r²SCAN run on Ti2PtCu [P4/mmm] finished: ħω_p = 5.08 eV, rms band velocity at the Fermi level = 4.15 ×10⁵ m/s, electrical resistivity times electron MFP = 8.44 ×10⁻¹⁶ Ω m², minimum plasma frequency = 5.00 eV, ω_p,max = 5.26 eV, resistivity–mean free path product along the best axis = 8.23 ×10⁻¹⁶ Ω m²
r²SCAN+rVV10 run on Ni2PtTe6 [C2/m] finished: ħω_p = 4.08 eV, rms band velocity at the Fermi level = 5.60 ×10⁵ m/s, electrical resistivity times electron MFP = 18.1 ×10⁻¹⁶ Ω m², minimum plasma frequency = 3.96 eV, ω_p,max = 4.14 eV, resistivity–mean free path product along the best axis = 16.8 ×10⁻¹⁶ Ω m²
r²SCAN run on Sr3In2Sn2 [C2/m] finished: ħω_p = 2.68 eV, rms band velocity at the Fermi level = 5.26 ×10⁵ m/s, electrical resistivity times electron MFP = 37.4 ×10⁻¹⁶ Ω m², minimum plasma frequency = 1.81 eV, ω_p,max = 3.41 eV, resistivity–mean free path product along the best axis = 24.0 ×10⁻¹⁶ Ω m²
r²SCAN run on CaRh4B [P6/mmm] finished: ħω_p = 4.07 eV, rms band velocity at the Fermi level = 3.19 ×10⁵ m/s, electrical resistivity times electron MFP = 10.4 ×10⁻¹⁶ Ω m², minimum plasma frequency = 3.87 eV, ω_p,max = 4.44 eV, resistivity–mean free path product along the best axis = 8.15 ×10⁻¹⁶ Ω m²
r²SCAN run on Hf4ZnGa11 [P4mm] finished: ħω_p = 4.61 eV, rms band velocity at the Fermi level = 8.08 ×10⁵ m/s, electrical resistivity times electron MFP = 19.8 ×10⁻¹⁶ Ω m², minimum plasma frequency = 3.24 eV, ω_p,max = 5.15 eV, resistivity–mean free path product along the best axis = 16.0 ×10⁻¹⁶ Ω m²
r²SCAN run on Pd2Be [I4/mmm] finished: ħω_p = 7.16 eV, rms band velocity at the Fermi level = 9.08 ×10⁵ m/s, electrical resistivity times electron MFP = 9.07 ×10⁻¹⁶ Ω m², minimum plasma frequency = 6.62 eV, ω_p,max = 7.41 eV, resistivity–mean free path product along the best axis = 8.67 ×10⁻¹⁶ Ω m²
r²SCAN run on Zr6ON [P-31c] finished: ħω_p = 2.01 eV, rms band velocity at the Fermi level = 2.05 ×10⁵ m/s, electrical resistivity times electron MFP = 26.9 ×10⁻¹⁶ Ω m², minimum plasma frequency = 1.78 eV, ω_p,max = 2.40 eV, resistivity–mean free path product along the best axis = 20.1 ×10⁻¹⁶ Ω m²
r²SCAN run on Sr5Zn6 [Cmmm] finished: ħω_p = 3.75 eV, rms band velocity at the Fermi level = 4.40 ×10⁵ m/s, electrical resistivity times electron MFP = 17.5 ×10⁻¹⁶ Ω m², minimum plasma frequency = 2.50 eV, ω_p,max = 4.53 eV, resistivity–mean free path product along the best axis = 12.6 ×10⁻¹⁶ Ω m²
r²SCAN+rVV10 run on MnTa2Se6 [C2/m] finished: ħω_p = 2.70 eV, rms band velocity at the Fermi level = 3.91 ×10⁵ m/s, electrical resistivity times electron MFP = 28.7 ×10⁻¹⁶ Ω m², minimum plasma frequency = 1.07 eV, ω_p,max = 3.46 eV, resistivity–mean free path product along the best axis = 19.3 ×10⁻¹⁶ Ω m²
r²SCAN run on CaIn6 [P4/nbm] finished: ħω_p = 4.02 eV, rms band velocity at the Fermi level = 6.74 ×10⁵ m/s, electrical resistivity times electron MFP = 21.8 ×10⁻¹⁶ Ω m², minimum plasma frequency = 3.48 eV, ω_p,max = 4.26 eV, resistivity–mean free path product along the best axis = 19.4 ×10⁻¹⁶ Ω m²
r²SCAN run on TiPtCu2Zn [P21/m] finished: ħω_p = 3.23 eV, rms band velocity at the Fermi level = 3.76 ×10⁵ m/s, electrical resistivity times electron MFP = 18.5 ×10⁻¹⁶ Ω m², minimum plasma frequency = 2.28 eV, ω_p,max = 3.72 eV, resistivity–mean free path product along the best axis = 14.3 ×10⁻¹⁶ Ω m²
r²SCAN run on NbFeCoIr [Pmmm] finished: ħω_p = 4.48 eV, rms band velocity at the Fermi level = 4.04 ×10⁵ m/s, electrical resistivity times electron MFP = 11.3 ×10⁻¹⁶ Ω m², minimum plasma frequency = 4.25 eV, ω_p,max = 4.80 eV, resistivity–mean free path product along the best axis = 9.71 ×10⁻¹⁶ Ω m²
r²SCAN run on SrCo3Ge2 [P63/mmc] finished: ħω_p = 3.41 eV, rms band velocity at the Fermi level = 3.96 ×10⁵ m/s, electrical resistivity times electron MFP = 21.8 ×10⁻¹⁶ Ω m², minimum plasma frequency = 1.18 eV, ω_p,max = 4.09 eV, resistivity–mean free path product along the best axis = 15.6 ×10⁻¹⁶ Ω m²
r²SCAN run on ScZrPd [P4mm] finished: ħω_p = 3.85 eV, rms band velocity at the Fermi level = 3.96 ×10⁵ m/s, electrical resistivity times electron MFP = 14.1 ×10⁻¹⁶ Ω m², minimum plasma frequency = 3.44 eV, ω_p,max = 4.04 eV, resistivity–mean free path product along the best axis = 13.6 ×10⁻¹⁶ Ω m²
r²SCAN run on HfPtZn2 [F-43m] finished: ħω_p = 3.61 eV, rms band velocity at the Fermi level = 4.47 ×10⁵ m/s, electrical resistivity times electron MFP = 18.5 ×10⁻¹⁶ Ω m²
r²SCAN run on Y2PdPt9 [P4/mmm] finished: ħω_p = 3.76 eV, rms band velocity at the Fermi level = 2.91 ×10⁵ m/s, electrical resistivity times electron MFP = 11.9 ×10⁻¹⁶ Ω m², minimum plasma frequency = 2.35 eV, ω_p,max = 4.30 eV, resistivity–mean free path product along the best axis = 9.66 ×10⁻¹⁶ Ω m²
r²SCAN run on SmCoGa5 [P4/mmm] finished: ħω_p = 4.78 eV, rms band velocity at the Fermi level = 7.68 ×10⁵ m/s, electrical resistivity times electron MFP = 16.9 ×10⁻¹⁶ Ω m², minimum plasma frequency = 3.57 eV, ω_p,max = 5.28 eV, resistivity–mean free path product along the best axis = 14.0 ×10⁻¹⁶ Ω m²
r²SCAN+rVV10 run on La4FeBi2 [I4/mmm] finished: ħω_p = 2.89 eV, rms band velocity at the Fermi level = 3.81 ×10⁵ m/s, electrical resistivity times electron MFP = 24.8 ×10⁻¹⁶ Ω m², minimum plasma frequency = 2.53 eV, ω_p,max = 3.05 eV, resistivity–mean free path product along the best axis = 23.5 ×10⁻¹⁶ Ω m²
r²SCAN+U run on K5Pu3O12 [P-62m] finished: ħω_p = 1.45 eV, rms band velocity at the Fermi level = 5.48 ×10⁵ m/s, electrical resistivity times electron MFP = 127 ×10⁻¹⁶ Ω m², minimum plasma frequency = 0.01 eV, ω_p,max = 2.52 eV, resistivity–mean free path product along the best axis = 42.4 ×10⁻¹⁶ Ω m²
r²SCAN run on LaYPd4Sn2 [P-6m2] finished: ħω_p = 4.68 eV, rms band velocity at the Fermi level = 5.88 ×10⁵ m/s, electrical resistivity times electron MFP = 14.1 ×10⁻¹⁶ Ω m², minimum plasma frequency = 3.30 eV, ω_p,max = 5.24 eV, resistivity–mean free path product along the best axis = 11.8 ×10⁻¹⁶ Ω m²
r²SCAN run on MgHf12In3 [P4/mmm] finished: ħω_p = 2.60 eV, rms band velocity at the Fermi level = 2.62 ×10⁵ m/s, electrical resistivity times electron MFP = 20.8 ×10⁻¹⁶ Ω m², minimum plasma frequency = 2.50 eV, ω_p,max = 2.79 eV, resistivity–mean free path product along the best axis = 19.4 ×10⁻¹⁶ Ω m²
r²SCAN run on W2Ir5Pt [Amm2] finished: ħω_p = 4.09 eV, rms band velocity at the Fermi level = 3.97 ×10⁵ m/s, electrical resistivity times electron MFP = 12.6 ×10⁻¹⁶ Ω m², minimum plasma frequency = 3.83 eV, ω_p,max = 4.35 eV, resistivity–mean free path product along the best axis = 11.7 ×10⁻¹⁶ Ω m²
r²SCAN run on Ta6W5Mn [Immm] finished: ħω_p = 4.60 eV, rms band velocity at the Fermi level = 4.45 ×10⁵ m/s, electrical resistivity times electron MFP = 11.2 ×10⁻¹⁶ Ω m², minimum plasma frequency = 4.02 eV, ω_p,max = 5.46 eV, resistivity–mean free path product along the best axis = 7.92 ×10⁻¹⁶ Ω m²
r²SCAN run on Ce4Rh12Si [Im-3m] finished: ħω_p = 3.71 eV, rms band velocity at the Fermi level = 3.05 ×10⁵ m/s, electrical resistivity times electron MFP = 11.7 ×10⁻¹⁶ Ω m²
r²SCAN+rVV10 run on Y2MgSe [R-3m] finished: ħω_p = 3.21 eV, rms band velocity at the Fermi level = 4.05 ×10⁵ m/s, electrical resistivity times electron MFP = 20.1 ×10⁻¹⁶ Ω m², minimum plasma frequency = 3.20 eV, ω_p,max = 3.23 eV, resistivity–mean free path product along the best axis = 19.6 ×10⁻¹⁶ Ω m²
r²SCAN run on Pd13Ga2 [P-1] finished: ħω_p = 3.56 eV, rms band velocity at the Fermi level = 2.45 ×10⁵ m/s, electrical resistivity times electron MFP = 11.8 ×10⁻¹⁶ Ω m², minimum plasma frequency = 3.08 eV, ω_p,max = 4.01 eV, resistivity–mean free path product along the best axis = 9.98 ×10⁻¹⁶ Ω m²
r²SCAN run on Sc4RhPd5 [C2/m] finished: ħω_p = 3.28 eV, rms band velocity at the Fermi level = 3.92 ×10⁵ m/s, electrical resistivity times electron MFP = 20.0 ×10⁻¹⁶ Ω m², minimum plasma frequency = 3.06 eV, ω_p,max = 3.40 eV, resistivity–mean free path product along the best axis = 18.9 ×10⁻¹⁶ Ω m²
r²SCAN+rVV10 run on Tl6ReCl12 [R-3] finished: ħω_p = 0.98 eV, rms band velocity at the Fermi level = 1.58 ×10⁵ m/s, electrical resistivity times electron MFP = 86.1 ×10⁻¹⁶ Ω m², minimum plasma frequency = 0.66 eV, ω_p,max = 1.11 eV, resistivity–mean free path product along the best axis = 70.5 ×10⁻¹⁶ Ω m²
r²SCAN+rVV10 run on V3InSb5 [P6/mmm] finished: ħω_p = 2.69 eV, rms band velocity at the Fermi level = 3.52 ×10⁵ m/s, electrical resistivity times electron MFP = 25.6 ×10⁻¹⁶ Ω m², minimum plasma frequency = 1.86 eV, ω_p,max = 3.02 eV, resistivity–mean free path product along the best axis = 21.0 ×10⁻¹⁶ Ω m²
r²SCAN run on La2RhPd3P4 [P-4m2] finished: ħω_p = 3.44 eV, rms band velocity at the Fermi level = 4.41 ×10⁵ m/s, electrical resistivity times electron MFP = 20.2 ×10⁻¹⁶ Ω m², minimum plasma frequency = 2.36 eV, ω_p,max = 3.87 eV, resistivity–mean free path product along the best axis = 15.5 ×10⁻¹⁶ Ω m²
r²SCAN run on α-W finished: ħω_p = 7.46 eV, rms band velocity at the Fermi level = 9.54 ×10⁵ m/s, electrical resistivity times electron MFP = 8.98 ×10⁻¹⁶ Ω m²; vs observed: plasma energy = 6.41 eV (Drude fit by eye to infrared optical constants); W (Im-3m): product of resistivity and mean free path = 10.1 10⁻¹⁶ Ω m² (film, by Fuchs' model, Fuchs-Sondheimer fit of resistivity against thickness)
r²SCAN run on LaCe2YS4 [P2/m] finished: ħω_p = 3.85 eV, rms band velocity at the Fermi level = 4.40 ×10⁵ m/s, electrical resistivity times electron MFP = 15.6 ×10⁻¹⁶ Ω m², minimum plasma frequency = 3.81 eV, ω_p,max = 3.90 eV, resistivity–mean free path product along the best axis = 15.4 ×10⁻¹⁶ Ω m²